First-principles data

Measurements on unstrained Mg2SiO4 (forsterite, orthorhombic, Pnma) find a static permittivity of 6.2. DFT-r2SCAN gives magnesium orthosilicate (Mg<sub>2</sub>SiO<sub>4</sub>) (P-3m1, #164) (+2.4% strain applied along the [11-20] axis) an ε(0) of 8.1.

DFT-PBEsol gives La<sub>2</sub>O<sub>6</sub>SnSr (R-3, #148) an ε(0) of 18.7.

DFT-PBEsol gives Li2HgSnSSe3 (Cm) (remark: doubtful) an ε(0) of 12.1.

DFT-r2SCAN gives BrClILi<sub>3</sub> (Cc, #9) an ε(0) of 4.9.

DFT-r2SCAN gives CaH<sub>6</sub>Mg<sub>2</sub> (P4/mmm, #123) (+2.4% (110) biaxial strain, out-of-plane dimension fixed) an ε(0) of 15.1.

DFT-r2SCAN predicts that AuBaNaSeTe (P2, #3) (-0.8% strain applied along the [010] axis) has an ε(0) of 11.1.

DFT-PBEsol gives CdMg<sub>3</sub>S<sub>3</sub>Se (Cm, #8) an ε(0) of 7.5.

DFT-r2SCAN gives BiGaO<sub>2</sub>S (P4mm, #99) an ε(0) of 28.6.

r2SCAN+D3(BJ)-ATM predicts that Li2ScGaTe4 (I-4) has an ε(0) of 8.7.

DFT-r2SCAN predicts that AgBr<sub>2</sub>Li<sub>4</sub>N (R-3m, #166) (at the lattice parameters of NaLi<sub>4</sub>NBr<sub>2</sub>) (remark: doubtful) has an ε(0) of 12.0.

DFT-PBEsol predicts that NaCdPO4 (I-4) (+3% biaxial strain in the (100) plane) has an ε(0) of 6.1.

DFT-r2SCAN predicts that Cd<sub>3</sub>Mg<sub>2</sub>S<sub>5</sub> (R-3m, #166) (+2% biaxial strain parallel to (10-10)) has an ε(0) of 27.3.

DFT-PBEsol predicts that CaMgS<sub>2</sub> (Cmcm, #63) has an ε(0) of 21.8.

DFT-PBEsol predicts that RbKCaSnO4 (P2/m) has an ε(0) of 11.7.

In experiments on unstrained Zn2V2O7 (C2/c), the static permittivity is 9.67 (polycrystal, microwave dielectric measurement). DFT-r2SCAN predicts that α-Zn2V2O7 (C2/c) (-1% uniaxial strain along [001]) has an ε(0) of 9.4.

DFT-PBEsol gives As<sub>2</sub>BaMg<sub>2</sub>O<sub>8</sub> (R-3, #148) (external pressure of 3 GPa) an ε(0) of 9.7.

r2SCAN+D3(BJ)-ATM predicts that K2SeS (P63mc) (+4.5% biaxial strain in the (0001) plane) has an ε(0) of 7.6.

DFT-PBEsol predicts that CsGaHSb (P3m1, #156) (remark: doubtful) has an ε(0) of 14.2.

DFT-r2SCAN gives gallium(III) selenide (Ga<sub>2</sub>Se<sub>3</sub>) (I4<sub>1</sub>md, #109) (-1.2% biaxial strain parallel to (001)) an ε(0) of 8.0.

DFT-r2SCAN gives Cd<sub>4</sub>SeTe<sub>3</sub> (I-42m, #121) (remark: doubtful) an ε(0) of 10.7.

DFT-r2SCAN predicts that BaO<sub>9</sub>Sn<sub>2</sub>Sr<sub>2</sub>Ti (P3m1, #156) has an ε(0) of 38.8.

DFT-PBEsol predicts that ClH<sub>4</sub>Rb<sub>5</sub> (Immm, #71) has an ε(0) of 9.3.

DFT-r2SCAN gives RbBrCl2 (P63/mmc) an ε(0) of 5.8.

DFT-r2SCAN gives Sr2AlAsO6 (Fm-3m) (+2% uniaxial strain along [111]) an ε(0) of 18.6.